Calculated properties

Task: estimate the r²SCAN+rVV10 result for In4SnSe2S6 (Cm).
Answer: ΔEf -0.68 eV/atom

Q: What does r2SCAN give for KC3ON4H (C2/c)?
A: The atomic volume is 11.7 Å^3/atom.

Task: estimate the r2SCAN result for Ti3Nb2Ru2(11-20) (R-3m).
Answer: work function Φ 4.46 eV

Q: What does PBEsol, at the ground state's structure give for Rb2LiGdH6 (Fm-3m)?
A: The estimated energy separation from the Ce³⁺ 5d state to the conduction band minimum is 0.76 eV.

Task: estimate the PBE0 result for GdIn3Ga8F36 (P-3m1).
Answer: computed electronic band gap 7.64 eV

Task: estimate the r2SCAN result for tetragonal sodium thioantimonate (P-421c).
Answer: atomic volume 23.3 Å^3/atom
Experiment gives it a volume of 23.39 Å³/atom (diffraction).

Q: What does r2SCAN give for the (10-12) surface of Li3Hf2ZrIr3Si3 (P3m1) (remark: may be polar)?
A: The surface energy γ is 1.79 J/m2.

Q: What does r²SCAN+rVV10 give for BiSnI5 (C2/m)?
A: The magnetization M is 0.00 μ_B/atom.

Task: estimate the HSEsol result for cubic perovskite rubidium tantalate.
Answer: computed minimum direct band gap 3.89 eV, computed Eg (with SOC) 3.31 eV, density ρ 8.16 g/cm3 and formation energy ΔEcp relative to the most competing phases 23 meV atom⁻¹

Q: What does HSE06 give for NaGe2N3 (Cmc21)?
A: The computed electronic band gap is 4.01 eV.

Task: estimate the r²SCAN+rVV10 result for Tl4Hf5O12(0001) (P-3).
Answer: valence band maximum below the vacuum level 5.39 eV

Task: estimate the r2SCAN result for FeCo4 (I4/m).
Answer: ΔEf -0.08 eV/atom